{"compound": "hafnium zirconium oxide (HfZr3O8)", "space_group": "P-4m2, No. 115", "system": "La_Zr (site 1 of 2), 8.33% La", "method": "DFT-PBEsol", "maximum site-projected spin moment [μ_B]": 0.067}
{"compound": "NiGe (nickel monogermanide)", "system": "(001)-oriented film, about 12 Å thick, with Si for the outermost Ge", "method": "DFT-r2SCAN", "work function φ [eV]": 4.4}
{"compound": "BiTeCl (bismuth telluride chloride)", "space_group": "P63mc, No. 186", "system": "2D form, 3 layers", "method": "PBE+D3", "cleaving energy [J/m2]": 0.3}
{"compound": "gallium aluminum nitride (GaAlN2)", "space_group": "P3m1, No. 156", "method": "PBEsol+D3(BJ)", "remark": "doubtful: it includes the strain energy of another functional's geometry", "enthalpy of formation [eV atom⁻¹]": -1.0}
{"compound": "HfZrO4", "space_group": "P21/m", "system": "(010) surface, 5.4 Å film", "method": "DFT-PBEsol", "electron affinity χ [eV]": 2.6}
{"compound": "Si3Sn", "space_group": "P-4m2", "system": "neutral Sn vacancy, under +1.6% of biaxial strain in the (001) plane, 32-atom cell", "method": "DFT-PBE", "average outward movement of the atoms coordinating the defect site [angstrom]": -0.401, "largest displacement of a host atom [angstrom]": 0.586}
{"compound": "NiPS3 (nickel thiophosphate)", "space_group": "C2/m, No. 12", "system": "neutral S_Ni, 30-atom cell", "method": "rev-vdW-DF2+U", "net spin magnetic moment per cell [μ_B]": 2.001, "maximum site-projected spin moment [μ_B]": 1.577}
{"compound": "chalcopyrite silver gallium ditelluride", "method": "HSE06@PBE", "calculated bandgap [eV]": 1.1, "lab value": "band gap 1.32 eV (chalcopyrite, 298 K, direct)"}
{"compound": "WSeTe", "space_group": "P63mc", "system": "sheet, 2 layers", "method": "DFT-PBE", "remark": "doubtful", "electron affinity χ [eV]": 4.6}
{"compound": "titanium niobium carbide (TiNbC2)", "space_group": "P2/m, No. 10", "method": "SCAN", "remark": "doubtful: it includes the strain energy of another functional's geometry", "enthalpy of formation [eV atom⁻¹]": -0.9}
{"compound": "TaSi2 (tantalum disilicide)", "system": "(0001)-oriented film, about 9 Å thick, with Al for the outermost Si", "method": "DFT-PBE", "electronic density of states near the Fermi level (within about 0.2 eV) [states/eV per atom]": 0.535}
{"compound": "Ga6N3P2As", "space_group": "P3m1, No. 156", "method": "DFT-r2SCAN", "lattice parameter along the a axis [angstrom]": 3.543, "cell length c [angstrom]": 17.61}
{"compound": "alpha-quartz germanium oxide", "space_group": "P3221, No. 154", "method": "MACE-MPA-0+D3(BJ) (machine-learned potential)", "average volume per atom [Å³/atom]": 14, "lab value": "volume 13.54 Å³/atom (298 K, diffraction)"}
{"compound": "Ge2NPO", "space_group": "Cc, No. 9", "method": "DFT-PBEsol", "Hill-averaged shear modulus GH [GPa]": 38.24, "polycrystalline Young's modulus (Hill) [GPa]": 90.83, "Poisson's ratio (Voigt–Reuss–Hill average)": 0.188, "polycrystalline longitudinal elastic wave velocity vl [km/s]": 4.890, "isotropic aggregate VS [km/s]": 3.032}
{"compound": "Ta2Si (ditantalum silicide)", "space_group": "I4/mcm, No. 140", "system": "(1 0 1) slab, 9.7 Å film", "method": "DFT (LDA)", "mean nearest-neighbor separation [angstrom]": 2.548, "slab thickness between the outermost nuclei [angstrom]": 8.116, "closest atom–atom distance [angstrom]": 2.496}
{"compound": "strontium silicide (Sr5Si3)", "space_group": "I4/mcm, No. 140", "method": "DFT-PBEsol", "electronic density of states near the Fermi level (within about 0.4 eV) [states/eV per atom]": 0.482}
{"compound": "c-sodium tetrathioantimonate(0 0 1) slab", "system": "7.1 Å film", "method": "DFT (LDA)", "VBM depth below vacuum [eV]": 6.3}
{"compound": "AsP", "system": "neutral As-on-P antisite (site 3 of 3) in a sheet, 36-atom cell", "method": "DFT-HSE06", "electron affinity χ [eV]": 3.7}
{"compound": "gallium aluminum nitride (GaAl2N3)", "space_group": "Cm, No. 8", "method": "DFT-PBEsol", "enthalpy of formation [eV atom⁻¹]": -1.2}
{"compound": "W2C", "space_group": "P-31m", "system": "neutral C vacancy (site 2 of 2), 27-atom cell", "method": "DFT (LDA)", "electronic density of states near the Fermi level (within about 0.4 eV) [states/eV per atom]": 0.514}
{"compound": "NaHFCl(11-20) slab", "space_group": "R3m, No. 160", "system": "8.1 Å film", "method": "DFT-PBE", "electron affinity χ [eV]": 2.3}
{"compound": "CdZnTeSe", "space_group": "R3m, No. 160", "method": "DFT-PBEsol", "calculated bandgap [eV]": 0.6}
{"compound": "GaInSb2", "space_group": "P3m1", "system": "neutral In vacancy, 36-atom cell", "method": "DFT-PBE", "electronic density of states near the Fermi level (within about 0.4 eV) [states/eV per atom]": 0.219}
{"compound": "cobalt nickel antimonide (Co3Ni3Sb2)", "space_group": "P4mm, No. 99", "method": "DFT-PBE", "remark": "doubtful: the average over energy may be far from the value at the Fermi level itself, and can even change the other way", "spin polarization near EF [%]": -11.78}
{"compound": "cobalt copper silicide (CoCuSi2)", "space_group": "Pmc21, No. 26", "system": "(0 1 0) slab, 11.3 Å film", "method": "DFT-PBEsol", "work function φ [eV]": 4.1}
{"compound": "orthorhombic platinum monosilicide(0 0 1) slab", "system": "12.0 Å film", "method": "LDA (VWN)", "electronic density of states near the Fermi level (within about 0.2 eV) [states/eV per atom]": 0.306}
{"compound": "Li2HfF6", "space_group": "P-31m", "system": "(10-10) surface, 17.2 Å film", "method": "PET-MAD-S 1.6 (machine-learned potential)", "surface energy σ [J/m2]": 0.4}
{"compound": "GaAlB2N4(11-20) slab", "space_group": "P3m1, No. 156", "system": "5.8 Å film", "method": "DFT-PBE", "electron affinity χ [eV]": 3.1}
{"compound": "indium gallium aluminum arsenide (InGaAlAs3)", "space_group": "P3m1, No. 156", "system": "(11-20) slab, 8.2 Å film", "method": "DFT-HSE06", "VBM depth below vacuum [eV]": 5.5}
{"compound": "titanium tin selenide (TiSnSe4)", "space_group": "P-3m1, No. 164", "method": "PBE+D3(BJ)", "lattice parameter along the a axis [angstrom]": 3.683, "cell length c [angstrom]": 11.86}
{"compound": "hafnium zirconium oxide (Hf3ZrO8)", "space_group": "I-42m, No. 121", "method": "MACE-MPA-0+D3(BJ) (machine-learned potential)", "highest zone-center phonon frequency of the computed cell [1/cm]": 702.7, "mixing enthalpy with respect to P42/nmc ZrO2 and P42/nmc HfO2 [meV/atom]": 0.979}
{"compound": "Ga4Se3S", "space_group": "P3m1, No. 156", "system": "Pb_Ga (site 2 of 4), 1 in 16", "method": "PBE+D3(BJ)", "remark": "doubtful: the moment doesn't fit the electron count, so bands are partly filled on this k-mesh", "net spin magnetic moment per cell [μ_B]": 0.667, "maximum site-projected spin moment [μ_B]": 0.091}